Simulation summary

Hf₃O in #167
functional: r2SCAN
lowest optical-branch frequency at the BZ center (negative for an imaginary mode): 93.99 cm-1

Heusler ScCu2Ga in Fm-3m
functional: r2SCAN
λep: 0.358
electron mean free path at 300 K: 8.047 nm

half-Heusler lithium zinc phosphide, ε_biax = -3% in the (111) plane
functional: PBEsol+D3
atomic volume: 14.2 Å³/atom
experimental value: unstrained LiZnP (F-43m): volume 16.08 Å³/atom (diffraction)

V₄GaSiN₂ in #187
functional: HSE06
remark: doubtful: it includes the strain energy of another functional's geometry
formation enthalpy: -0.82 eV atom⁻¹